Relaxed structures from a DFT study of interstitial Na in PbS (Fm-3m)

They can include metastable forms and reference structures, such as a clean host or a free molecule. Learned potentials proposed many of the starting structures, and made any amorphous part.

A periodic cell (NaPb27S27, charge +1), relaxed in r2SCAN+rVV10:
55
Lattice="8.9129 0 -8.9129 0 8.9129 -8.9129 8.9129 8.9129 0" pbc="T T T"
S 8.902 8.917 -14.867
Pb 11.855 8.941 -14.884
S 11.809 11.838 -14.931
S 14.901 14.935 -14.923
Pb 17.781 14.877 -14.887
Na 13.346 13.393 -13.393
S 8.917 5.966 -11.871
S 5.952 8.935 -11.874
Pb 8.902 8.921 -11.892
S 11.857 8.907 -11.875
Pb 14.861 8.94 -11.878
S 8.893 11.875 -11.883
Pb 17.794 11.878 -11.876
S 14.896 11.842 -11.843
S 11.816 14.936 -11.838
Pb 6.137 6.139 -11.691
Pb 11.678 11.7 -11.692
Pb 11.853 14.878 -8.959
S 8.901 2.973 -8.926
Pb 11.862 2.961 -8.9
Pb 8.897 5.95 -8.929
S 5.956 5.967 -8.91
S 11.868 5.96 -8.946
Pb 14.857 5.963 -8.899
S 2.959 8.917 -8.924
Pb 5.933 8.922 -8.924
S 8.905 8.918 -8.922
Pb 11.875 8.919 -8.928
S 14.848 8.922 -8.923
Pb 17.819 8.918 -8.919
S 5.944 11.874 -8.933
Pb 8.904 11.887 -8.924
S 11.859 11.871 -8.917
Pb 14.864 11.878 -8.946
S 8.909 14.865 -8.918
Pb 11.659 6.144 -6.165
Pb 6.136 11.7 -6.15
Pb 8.926 2.961 -5.965
S 8.879 5.96 -5.958
S 5.951 8.907 -5.97
Pb 8.898 8.921 -5.951
S 11.857 8.942 -5.971
Pb 14.855 8.906 -5.962
S 8.91 11.871 -5.968
Pb 3.002 3.011 -5.91
S 5.904 3.002 -5.934
S 2.98 5.941 -5.934
Pb 5.888 5.924 -5.915
S 2.981 3.003 -3.01
Pb 5.898 3.011 -3.017
Pb 2.998 5.924 -3.025
S 5.913 5.941 -3.001
Pb 8.927 5.964 -2.968
S 8.904 8.923 -2.978
Pb 11.865 8.906 -2.972

A periodic cell (NaPb64S64, charge +1), relaxed in r2SCAN+rVV10:
129
Lattice="-11.8838 0 11.8838 0 11.8838 11.8838 -11.8838 11.8838 0" pbc="T T T"
Pb -0.001 0.001 -0.001
Pb -2.972 2.971 0
Pb -2.973 0.001 2.97
Pb -5.934 2.979 2.98
S -2.974 2.972 2.973
Pb -0.002 2.972 2.97
S -5.938 5.937 2.998
Pb -2.982 5.933 2.979
Pb -8.908 5.952 3.002
Pb -11.878 8.923 2.978
S -8.921 8.92 3.001
Pb -5.952 8.905 3.003
S -11.885 11.884 2.97
Pb -8.925 11.877 2.979
Pb -8.907 3.004 5.948
S -5.936 3.001 5.934
Pb -2.982 2.979 5.932
S -8.932 5.926 5.924
Pb -5.931 5.931 5.929
S -3.004 5.937 5.934
Pb -11.853 5.952 5.948
S -11.854 8.92 5.934
Pb -8.927 8.924 5.929
S -5.926 8.93 5.923
Pb -3.007 8.905 5.949
S -14.866 11.877 5.94
Pb -11.877 11.877 5.931
S -8.922 11.855 5.934
Pb -5.952 11.853 5.949
S -11.876 14.863 5.939
Pb -11.876 2.979 8.922
S -8.922 3.001 8.919
Pb -5.95 3.003 8.905
S -11.857 5.937 8.918
Pb -8.926 5.931 8.924
S -5.928 5.927 8.928
Pb -3.004 5.951 8.905
S -14.84 8.946 8.947
Pb -11.853 8.905 8.903
S -8.932 8.93 8.929
Pb -5.931 8.924 8.924
S -3.004 8.92 8.919
S -17.793 11.903 8.946
Pb -14.816 11.926 8.914
S -11.871 11.871 8.909
Pb -8.907 11.852 8.904
S -5.937 11.857 8.919
Pb -2.981 11.877 8.923
Pb -11.925 14.814 8.913
S -8.948 14.837 8.947
S -14.871 14.869 8.911
S -11.903 17.794 8.944
Pb -17.613 9.124 9.127
Pb -9.125 17.613 9.125
Pb -8.906 8.905 11.849
S -11.883 2.972 11.881
Pb -8.924 2.979 11.873
S -14.865 5.941 11.874
Pb -11.876 5.933 11.874
S -8.921 5.937 11.852
Pb -5.95 5.951 11.851
S -17.793 8.946 11.9
Pb -14.815 8.914 11.924
S -11.87 8.91 11.867
S -5.936 8.919 11.852
Pb -2.981 8.923 11.875
S -20.8 11.877 11.874
Pb -17.826 11.926 11.923
S -14.851 11.889 11.888
Pb -11.887 11.887 11.884
S -8.911 11.871 11.867
Pb -5.933 11.877 11.874
S -2.973 11.884 11.882
Pb -8.915 14.814 11.923
S -17.829 14.869 11.868
Pb -14.854 14.853 11.885
S -11.889 14.85 11.887
S -5.941 14.864 11.873
S -14.871 17.829 11.868
Pb -11.925 17.825 11.923
S -8.947 17.793 11.899
S -11.877 20.798 11.874
Pb -11.928 8.914 14.811
S -8.949 8.947 14.835
S -11.891 11.89 14.849
Pb -8.916 11.927 14.811
Pb -17.826 14.814 14.814
S -17.795 17.794 14.836
Pb -14.816 17.825 14.814
S -11.877 5.941 14.862
S -14.872 8.91 14.869
S -17.831 11.871 14.869
Pb -14.855 11.887 14.852
S -5.943 11.877 14.863
S -20.8 14.863 14.863
S -14.852 14.85 14.851
Pb -11.888 14.853 14.852
S -8.912 14.87 14.869
Pb -20.81 17.816 14.878
S -11.872 17.83 14.868
Pb -17.816 20.807 14.878
S -14.865 20.798 14.863
Pb -9.135 9.132 17.604
Pb -17.614 17.613 17.614
S -11.904 8.947 17.79
S -14.872 11.871 17.828
Pb -11.928 11.928 17.823
S -8.95 11.904 17.789
S -17.792 14.837 17.791
Pb -14.816 14.814 17.824
Pb -20.81 14.877 17.813
S -11.87 14.87 17.827
Pb -23.746 17.816 17.814
S -20.86 17.766 17.763
S -14.84 17.793 17.792
Pb -14.88 20.807 17.814
S -17.765 20.858 17.763
Pb -17.816 23.745 17.814
Na -19.322 19.323 19.301
S -11.876 11.877 20.797
Pb -17.816 14.878 20.808
S -14.866 14.864 20.799
Pb -14.881 17.816 20.808
Pb -23.745 20.807 20.807
Pb -20.809 23.745 20.807
S -17.773 17.772 20.85
S -20.86 20.859 20.858
Pb -17.816 17.816 23.742
Pb -20.809 20.807 23.743

A periodic cell (NaPb27S27, charge +1), relaxed in HSE06:
55
Lattice="8.9129 0 -8.9129 0 8.9129 -8.9129 8.9129 8.9129 0" pbc="T T T"
Pb 11.856 11.875 -17.799
Pb 14.861 14.879 -17.798
S 8.903 8.919 -14.871
Pb 11.851 8.946 -14.889
S 11.793 11.821 -14.947
Pb 8.94 11.875 -14.883
S 14.926 14.944 -14.944
Pb 17.778 14.884 -14.891
Na 13.356 13.383 -13.384
S 8.896 5.974 -11.871
S 5.956 8.915 -11.871
Pb 8.9 8.922 -11.891
S 11.851 8.93 -11.874
Pb 14.863 8.95 -11.877
S 8.911 11.87 -11.876
Pb 17.783 11.876 -11.871
Pb 8.94 14.879 -11.879
S 14.919 11.821 -11.821
S 11.796 14.944 -11.814
Pb 6.146 6.149 -11.681
Pb 11.662 11.693 -11.681
Pb 14.869 11.876 -8.958
Pb 11.848 14.884 -8.961
S 8.902 2.969 -8.925
S 5.955 5.974 -8.93
Pb 8.899 5.953 -8.928
S 11.856 5.973 -8.916
S 2.956 8.919 -8.924
Pb 5.935 8.922 -8.927
S 8.902 8.925 -8.926
Pb 11.868 8.921 -8.925
S 14.85 8.921 -8.923
Pb 17.817 8.917 -8.922
S 5.949 11.87 -8.916
Pb 8.901 11.889 -8.923
S 11.85 11.866 -8.937
S 8.908 14.868 -8.919
Pb 11.655 6.149 -6.172
Pb 6.146 11.693 -6.165
S 8.912 5.973 -5.972
S 5.952 8.93 -5.976
Pb 8.9 8.921 -5.958
S 11.849 8.91 -5.978
Pb 14.858 8.895 -5.965
S 8.889 11.867 -5.975
Pb 3.013 3.019 -5.899
S 5.886 3.021 -5.913
S 2.998 5.921 -5.917
Pb 5.874 5.914 -5.902
S 3.001 3.021 -3.027
Pb 5.885 3.016 -3.029
Pb 3.011 5.914 -3.04
S 5.895 5.92 -3.019
S 8.903 8.921 -2.977
Pb 11.862 8.895 -2.969

A periodic cell (NaPb27S27, net moment 1 μB), relaxed in HSE06:
55
Lattice="8.9129 0 -8.9129 0 8.9129 -8.9129 8.9129 8.9129 0" pbc="T T T"
S 8.898 8.927 -14.869
Pb 11.856 8.934 -14.883
S 11.794 11.821 -14.946
S 14.916 14.94 -14.93
Pb 17.785 14.879 -14.885
Na 13.358 13.392 -13.381
S 8.922 5.972 -11.884
S 5.959 8.927 -11.867
Pb 8.906 8.916 -11.892
S 11.862 8.935 -11.88
Pb 14.86 8.934 -11.88
S 8.908 11.871 -11.879
Pb 17.786 11.877 -11.876
S 14.918 11.82 -11.82
S 11.81 14.94 -11.822
Pb 6.161 6.152 -11.665
Pb 11.662 11.696 -11.681
Pb 14.863 11.878 -8.954
Pb 11.854 14.879 -8.955
S 8.9 2.979 -8.927
Pb 11.856 2.966 -8.897
S 5.942 5.972 -8.906
Pb 8.9 5.963 -8.926
S 11.867 5.97 -8.933
Pb 14.863 5.968 -8.896
S 2.958 8.927 -8.928
Pb 5.934 8.915 -8.922
S 8.902 8.934 -8.925
Pb 11.87 8.914 -8.929
S 14.847 8.93 -8.923
S 5.947 11.871 -8.918
Pb 8.903 11.894 -8.923
S 11.851 11.864 -8.934
S 8.906 14.87 -8.921
Pb 11.645 6.148 -6.181
Pb 6.145 11.696 -6.164
Pb 8.928 2.966 -5.971
S 8.893 5.969 -5.96
S 5.945 8.935 -5.966
Pb 8.897 8.913 -5.957
S 11.842 8.923 -5.986
Pb 14.847 8.883 -5.967
S 8.892 11.864 -5.976
Pb 3.014 3.025 -5.899
S 5.89 3.007 -5.915
S 2.994 5.922 -5.919
Pb 5.888 5.915 -5.912
S 2.999 3.008 -3.023
Pb 5.884 3.023 -3.031
Pb 3.001 5.914 -3.026
S 5.902 5.916 -3.012
Pb 8.931 5.968 -2.964
S 8.903 8.929 -2.979
Pb 11.859 8.882 -2.98
Pb 8.9 8.914 -0.014

A periodic cell (NaPb27S27, charge +1), relaxed in DD-RSH-CAM:
55
Lattice="8.9129 0 -8.9129 0 8.9129 -8.9129 8.9129 8.9129 0" pbc="T T T"
Pb 11.857 11.876 -17.804
Pb 14.859 14.878 -17.802
S 8.903 8.918 -14.87
Pb 11.853 8.942 -14.887
S 11.8 11.827 -14.94
Pb 8.935 11.876 -14.882
S 14.918 14.938 -14.937
Pb 17.782 14.882 -14.888
Na 13.356 13.384 -13.384
S 8.899 5.972 -11.872
S 5.954 8.919 -11.872
Pb 8.901 8.921 -11.892
S 11.854 8.926 -11.876
Pb 14.862 8.945 -11.878
S 8.908 11.872 -11.878
Pb 17.787 11.877 -11.873
Pb 8.936 14.879 -11.88
S 14.912 11.827 -11.828
S 11.803 14.939 -11.822
Pb 6.141 6.143 -11.685
Pb 11.668 11.697 -11.687
Pb 14.867 11.877 -8.954
Pb 11.851 14.882 -8.958
S 8.902 2.969 -8.925
S 5.954 5.972 -8.927
Pb 8.899 5.953 -8.928
S 11.858 5.971 -8.919
S 2.957 8.918 -8.924
Pb 5.934 8.922 -8.926
S 8.902 8.924 -8.925
Pb 11.87 8.92 -8.926
S 14.849 8.921 -8.923
Pb 17.817 8.917 -8.923
S 5.947 11.872 -8.918
Pb 8.902 11.89 -8.923
S 11.853 11.868 -8.935
S 8.908 14.867 -8.919
Pb 11.659 6.144 -6.168
Pb 6.14 11.698 -6.159
S 8.908 5.97 -5.969
S 5.95 8.926 -5.973
Pb 8.9 8.921 -5.957
S 11.85 8.914 -5.977
Pb 14.856 8.9 -5.963
S 8.892 11.868 -5.973
Pb 3.008 3.015 -5.904
S 5.889 3.017 -5.916
S 2.993 5.926 -5.921
Pb 5.879 5.919 -5.907
S 2.998 3.017 -3.024
Pb 5.889 3.013 -3.024
Pb 3.006 5.919 -3.035
S 5.899 5.924 -3.015
S 8.904 8.921 -2.978
Pb 11.863 8.9 -2.971

A periodic cell (NaPb27S27, net moment 1 μB), relaxed in DD-RSH-CAM:
55
Lattice="8.9129 0 -8.9129 0 8.9129 -8.9129 8.9129 8.9129 0" pbc="T T T"
S 8.898 8.927 -14.868
Pb 11.856 8.931 -14.882
S 11.8 11.826 -14.939
S 14.909 14.934 -14.924
Pb 17.787 14.879 -14.884
Na 13.358 13.392 -13.381
S 8.923 5.97 -11.884
S 5.958 8.929 -11.868
Pb 8.905 8.916 -11.893
S 11.863 8.93 -11.882
Pb 14.859 8.931 -11.881
S 8.906 11.874 -11.88
Pb 17.789 11.878 -11.877
S 14.911 11.826 -11.828
S 11.816 14.935 -11.829
Pb 6.155 6.147 -11.671
Pb 11.667 11.7 -11.688
Pb 14.862 11.879 -8.951
Pb 11.856 14.878 -8.953
S 8.9 2.979 -8.927
Pb 11.857 2.967 -8.901
S 5.942 5.97 -8.905
Pb 8.901 5.962 -8.925
S 11.868 5.968 -8.935
Pb 14.862 5.967 -8.897
S 2.959 8.927 -8.929
Pb 5.933 8.916 -8.922
S 8.902 8.934 -8.924
Pb 11.871 8.915 -8.929
S 14.847 8.93 -8.922
S 5.945 11.874 -8.921
Pb 8.903 11.894 -8.923
S 11.852 11.866 -8.932
S 8.906 14.869 -8.921
Pb 11.65 6.143 -6.176
Pb 6.139 11.7 -6.159
Pb 8.925 2.967 -5.97
S 8.891 5.967 -5.959
S 5.944 8.93 -5.964
Pb 8.897 8.913 -5.956
S 11.843 8.926 -5.984
Pb 14.846 8.888 -5.965
S 8.895 11.866 -5.974
Pb 3.009 3.02 -5.904
S 5.893 3.005 -5.918
S 2.991 5.925 -5.923
Pb 5.891 5.919 -5.915
S 2.996 3.005 -3.02
Pb 5.889 3.018 -3.026
Pb 2.999 5.919 -3.024
S 5.905 5.918 -3.009
Pb 8.929 5.967 -2.965
S 8.904 8.929 -2.979
Pb 11.862 8.887 -2.981
Pb 8.9 8.915 -0.013
